HSE06+D3(BJ) gives brizziite (NaSbO3) a computed band-gap energy of 4.65 eV. As measured, it has a band gap of 3.6 eV (ilmenite). HSE gives Ga2SeS [#156] a computed band-gap energy of 2.01 eV. r²SCAN gives a (11-20) slab of Ga2Al3As4Sb [#160] (8.1 Å thick layer) a computed band-gap energy of 1.17 eV. optB88-vdW gives Al5GaSb2As4 [#156] a computed band-gap energy of 0.25 eV. LDA predicts that a (001) slab of fcc Ni (10.5 Å thick layer) has a computed band-gap energy of 0.00 eV. When bulk Ni (Fm-3m) is measured, the band gap is 0 eV (a metal, no gap). optB86b-vdW predicts that W2S3Se [P21/m] has a computed band-gap energy of 0.81 eV. GGA-PBE predicts that Rb2TeBr3Cl3 [Fmm2] has a computed band-gap energy of 1.85 eV. WC predicts that Na2Li [#164] has a computed band-gap energy of 0.00 eV. HSE06@PBE predicts that Ta3NbAs4O20 [#6] has a computed band-gap energy of 4.65 eV. r²SCAN gives a (0001) slab of Li5Sn2 [#166] (19.8 Å thick layer) a computed band-gap energy of 0.00 eV. HSE06@PBE predicts that Bi2TeSSe [Pm] has a computed band-gap energy of 0.73 eV. HSE06@PBE gives SnGe2N4 [I-42d] a computed band-gap energy of 2.38 eV. HSE06@PBE predicts that a (010) slab of HfZrO4 [#11] (3.6 Å thick layer) has a computed band-gap energy of 5.58 eV. PBE+D3(BJ) predicts that In2AlGaN4 [P3m1] has a computed band-gap energy of 0.65 eV. GGA-PBEsol gives a (11-20) slab of In2AlSb2As [#156] (11.1 Å thick layer) a computed band-gap energy of 0.66 eV. PBE0@PBE gives a (0001) slab of GaAlO3 [#148] (4.5 Å thick layer) a computed band-gap energy of 5.16 eV. Experiment gives GaAlO3 (alloy, R-3c) a band gap of 6.45 eV (film, XPS energy-loss onset).